| crystal | symmetry | case | experiment | theory | cell volume per atom [Å^3/atom] |
|---|---|---|---|---|---|
| CdPbSeTe | P3m1, trigonal | - | - | HSE06+D3(BJ) | 32.3 |
| pyrite-type tin dioxide | Pa-3, cubic | - | SnO2 (P42/mnm): volume = 11.92 Å³/atom (diffraction) | PBEsol+D3 | 11.4 |
| L10 PtCd | - | - | - | PET-MAD-S 1.6 (machine-learned potential) | 17.1 |
| Ba<sub>3</sub>CaTe<sub>4</sub> | Cmmm, orthorhombic | biaxially strained by -1% in the (001) plane | - | r²SCAN | 40.6 |
| hafnium nitride bromide | Pmmn, orthorhombic | - | volume = 21.12 Å³/atom (diffraction) | rVV10 | 21.5 |
| ZrO2 | P42/nmc | - | volume = 11.13 Å³/atom (diffraction) | LDA | 10.8 |
| Y2NiZnC | P4/mmm | - | - | GGA-PBEsol | 17.6 |
| V<sub>6</sub>MoRh | Cmmm, orthorhombic | - | - | SevenNet-l3i5 (machine-learned potential) | 13.9 |
| In<sub>5</sub>GaP<sub>4</sub>Sb<sub>2</sub> | C222, orthorhombic | uniaxial strain ∥ [010]: +1% | - | GGA-PBEsol | 27.3 |
| TiNiSi<sub>4</sub> | P4/mmm, tetragonal | biaxially strained by -0.8% in the (100) plane | - | r²SCAN | 14.4 |
| Ti<sub>2</sub>Ag<sub>2</sub>InGa | P-6m2, hexagonal | - | - | PET-OMAD-S (machine-learned potential) | 17.0 |
| Al<sub>2</sub>NP | P3m1, trigonal | at 1.5 gigapascals | - | MACE-MPA-0 (machine-learned potential) | 15.0 |
| La<sub>3</sub>In<sub>2</sub> | I4/mmm, tetragonal | - | - | HSE06 | 32.5 |
| BiAlO<sub>3</sub> | R-3c, rhombohedral | - | - | r²SCAN | 10.8 |
| Li<sub>5</sub>InO<sub>4</sub> | C2/m, monoclinic | - | - | HSE06 | 10.6 |
| PdPt<sub>5</sub>Cu<sub>2</sub> | I4/mmm, tetragonal | - | - | HSE12s | 14.3 |
| In<sub>2</sub>Ga<sub>3</sub>PAs<sub>4</sub> | R3m, rhombohedral | - | - | GGA-PBEsol | 24.3 |
| Rb<sub>4</sub>Li<sub>2</sub>BiSb | Amm2, orthorhombic | uniaxial strain ∥ [001]: +3% | - | r²SCAN | 41.1 |
| Ba2Bi3 | Immm | -1% biaxial strain in the (001) plane | unstrained Ba2Bi3 (Immm): volume = 38.43 Å³/atom (293 K, diffraction) | HSE06 | 38.3 |
| VNb<sub>4</sub> | C2/m, monoclinic | - | - | r²SCAN | 17.1 |
| MgAs<sub>2</sub>O<sub>6</sub> | P-31m, trigonal | uniaxial strain ∥ [11-20]: -1.6% | - | SevenNet-l3i5 (machine-learned potential) | 10.4 |
| Co<sub>2</sub>ZrGe<sub>2</sub> | I4/mmm, tetragonal | biaxially strained by +1.6% in the (110) plane | - | LDA | 14.0 |
| zinc diarsenide | P-3m1, trigonal | - | ZnAs2 (P21/c): volume = 23.29 Å³/atom (diffraction) | GGA-PBEsol | 18.4 |
| Ga2SSe2 | I41md | - | - | SevenNet-l3i5 (machine-learned potential) | 28.8 |
| Ta<sub>7</sub>Mo | Cmmm, orthorhombic | biaxially strained by -2.4% in the (010) plane | - | EAM (force field) | 17.3 |
| BaNi<sub>3</sub> | R-3m, rhombohedral | uniaxial strain ∥ [0001]: +2% | - | OFR2 | 19.1 |
| Zr2CoNi | P21/m | -0.5% biaxial strain in the (001) plane | - | r²SCAN | 16.2 |
| ZrNbWPd | Immm, orthorhombic | uniaxial strain ∥ [010]: -1% | - | HSEsol | 16.8 |
| gallium monoxide | Immm, orthorhombic | - | - | GGA-PBEsol | 13.4 |
| NbCoGe | P4/nmm, tetragonal | - | - | GGA-PBEsol | 13.9 |
| WAl<sub>2</sub> | Cmcm, orthorhombic | - | - | HSE06 | 15.0 |
| Pb<sub>3</sub>Sn<sub>2</sub>S<sub>2</sub>Se<sub>3</sub> | R3m, rhombohedral | - | - | SevenNet-0 (machine-learned potential) | 28.0 |